TiZrO₄ in #65, (001)-plane biaxial strain: +1% by HSE03 => computed band gap 3.3 eV [lab value: unstrained TiZrO4 (alloy, Pbcn): band gap = 3.65 eV (diffuse reflectance at room temperature)]